First-principles data

Experimentally, MoS2 (R3m) has a = 3.16, c = 18.45 Å (molybdenite-3R) and a density of 5.0098 g/cm³ (3R, single crystal).
Task: estimate the rVV10 result for 3R-MoS₂ (R3m).
Answer: unit cell dimension a 3.218 Å, lattice parameter c 18.52 Å, mass density 4.800 g/cm3 and average nearest-neighbor distance 2.435 Å

Q: What does DFT (PBE) give for MnCoAs (Pnma)?
A: The unit cell dimension a is 6.137 Å, the unit-cell parameter b is 3.618 Å and the lattice parameter c is 6.960 Å.

Q: What does PBE+D3(BJ) give for NbMo₃Se₈ (P6̄m2)?
A: The unit cell dimension a is 3.313 Å, the lattice parameter c is 25.32 Å, the mass density is 6.984 g/cm3 and the average nearest-neighbor distance is 2.543 Å.

Measurements on unstrained Sr3V2O7 (tetragonal, I4/mmm) find a = 3.839, c = 20.25 Å (polycrystal, powder X-ray diffraction).
Task: estimate the DFT (PBEsol) result for Ruddlesden–Popper Sr₃V₂O₇ (I4/mmm) (uniaxially strained by -2% along [001]).
Answer: unit cell dimension a 3.815 Å, lattice parameter c 19.79 Å, mass density 5.497 g/cm3, average nearest-neighbor distance 2.057 Å, minimum first-shell distance around V 1.889 Å and largest V–ligand distance in the first coordination shell 1.941 Å

Task: estimate the DFT (PBEsol) result for W₂MoSi₆ (C222).
Answer: unit cell dimension a 4.576 Å, unit-cell parameter b 7.933 Å, lattice parameter c 6.593 Å, mass density 8.771 g/cm3, average nearest-neighbor distance 2.556 Å and minimum first-shell distance around Mo 2.564 Å

Q: What does rVV10 give for WCr3O12 (Pm) (-1.5% biaxial strain in the (001) plane)?
A: The unit cell dimension a is 4.052 Å, the unit-cell parameter b is 3.471 Å, the lattice parameter c is 13.81 Å, the mass density is 4.545 g/cm3, the average nearest-neighbor distance is 1.686 Å and the minimum first-shell distance around W is 1.716 Å.

Measurements on Cu2SnS3 (Cc) find a = 6.66, b = 11.54, c = 6.66 Å (powder, XRD, on the paper's own axes). Measurements on unstrained Cu2SnS3 (monoclinic, Cc) find a density of 4.708 g/cm³ (X-ray density).
Q: What does DFT (PBEsol) give for monoclinic Cu₂SnS₃ (under biaxial strain of -2% in the (001) plane)?
A: The unit cell dimension a is 6.473 Å, the unit-cell parameter b is 11.21 Å, the lattice parameter c is 6.715 Å, the mass density is 4.931 g/cm3, the average nearest-neighbor distance is 2.282 Å and the minimum first-shell distance around Cu is 2.252 Å.

Task: estimate the DFT (PBE) result for MnFeCo₂Pt₂Ni₂ (P4/mmm) (under biaxial strain of +2.4% in the (001) plane).
Answer: unit cell dimension a 3.867 Å, lattice parameter c 13.67 Å, mass density 11.97 g/cm3, average nearest-neighbor distance 2.519 Å, minimum first-shell distance around Mn 2.528 Å and largest Mn–ligand distance in the first coordination shell 2.734 Å

Q: What does DFT (PBE) give for MnVP2 (P-3m1)?
A: The unit cell dimension a is 3.204 Å, the lattice parameter c is 5.913 Å, the mass density is 5.303 g/cm3 and the average nearest-neighbor distance is 2.348 Å.

Q: What does DFT (PBEsol) give for TaNbAl₆ (C2/m) (under biaxial strain of +3.6% in the (001) plane)?
A: The unit cell dimension a is 9.691 Å, the unit-cell parameter b is 11.89 Å, the lattice parameter c is 7.562 Å, the mass density is 5.498 g/cm3, the average nearest-neighbor distance is 2.733 Å and the minimum first-shell distance around Al is 2.727 Å.

Q: What does DFT (PBEsol) give for Mn6SnGeC2 (P4/mmm)?
A: The unit cell dimension a is 3.793 Å, the lattice parameter c is 7.588 Å, the mass density is 8.289 g/cm3 and the average nearest-neighbor distance is 2.048 Å.

Task: estimate the PBE+D3(BJ) result for HfSeTe (P3m1) (uniaxially strained by +1.5% along [11̄00]).
Answer: unit cell dimension a 3.833 Å, lattice parameter c 6.357 Å, mass density 7.975 g/cm3, average nearest-neighbor distance 2.733 Å, minimum first-shell distance around Te 2.880 Å and largest Te–ligand distance in the first coordination shell 2.890 Å